[PET-OMAD-S (machine-learned potential)] antiperovskite Sr3PbO (space group Pm-3m): average volume per atom = 26.8 Å³ per atom [experimental value: volume 27.32 Å³/atom (diffraction)]
[SCAN] SrMgPt2Sn (space group #119): average volume per atom = 21.6 Å³ per atom
[hybrid DFT (HSE06)] geversite (PtSb2), -1.5% equibiaxial strain in (001): average volume per atom = 22.0 Å³ per atom [experimental value: unstrained PtSb2 (Pa-3): volume 22.28 Å³/atom (diffraction)]
[PET-OMat-S (machine-learned potential)] ZnNb2B6 (space group #191): average volume per atom = 9.3 Å³ per atom
[DFT (PBEsol)] YSc2GaN (space group #123): average volume per atom = 17.8 Å³ per atom
[DFT (LDA)] rocksalt CaO (space group #225): average volume per atom = 13.2 Å³ per atom [experimental value: volume 13.95 Å³/atom (298 K, diffraction)]
[DFT (r2SCAN)] CsRbHCl (space group #160): average volume per atom = 34.8 Å³ per atom
[PET-MAD-S 1.6 (machine-learned potential)] Nb2O5 (space group #12), +2% uniaxial deformation along [001]: average volume per atom = 17.6 Å³ per atom [experimental value: unstrained Nb2O5 (C2/m): volume 14.64 Å³/atom (diffraction)]
[DFT (r2SCAN)] BaAlZn2Ga2 (space group P-3m1): average volume per atom = 21.4 Å³ per atom
[HISS] Ni2Ir (space group #187) (remark: doubtful: the cell isn't fully relaxed): average volume per atom = 12.6 Å³ per atom
[DFT (PBEsol)] Na2NiPd2 (space group #12): average volume per atom = 19.1 Å³ per atom
[rVV10] ScBi3Se2Te4 (space group #6): average volume per atom = 32.8 Å³ per atom